Compound & Symmetry & Case & Method & Remark & Result & measured \\
\hline
LaAg2Al2 & I4/mmm & +3% uniaxial strain along [110] & vdW-DF3-opt2 & - & average volume per atom 21 A^3/atom & - \\
NaAg$_{3}$ZrSe$_{4}$ (sodium silver zirconium selenide) & P$\bar{4}$3m, cubic & -1% biaxial strain in the (111) plane & hybrid DFT (HSE06) & - & theoretical direct gap E$_{g}$,dir 2.671 eV & - \\
Zr3GeO8 & P-43m & on the lattice of Zr3SnO8 & PBE0 & - & theoretical direct gap E$_{g}$,dir 6.308 eV & - \\
calcium cyanamide (CaCN$_{2}$) & C2/m, monoclinic & - & DFT (LDA) & - & average volume per atom 14 A^3/atom & CaCN2 (R-3m): volume 14.54 Å³/atom (diffraction) \\
MgMn$_{2}$O$_{8}$ (magnesium manganese oxide) & P$\bar{3}$m1, trigonal & - & r2SCAN+D3(BJ) & doubtful & harmonic mean of the directional hole effective masses 2.565 m₀ & - \\
intermetallic HfTa$_{2}$Nb$_{2}$ & P$\bar{1}$, triclinic & - & HISS & - & theoretical energy band gap 0.0 eV & - \\
YCo$_{2}$Si$_{2}$ (yttrium cobalt silicide) & I4/mmm, tetragonal & - & DFT (r2SCAN) & - & formation energy from the elements -0.8 eV/atom & - \\
SnPt3S8 & C2/m & - & r2SCAN+D3(BJ)-ATM+SOC & - & formation energy from the elements -0.5 eV/atom & - \\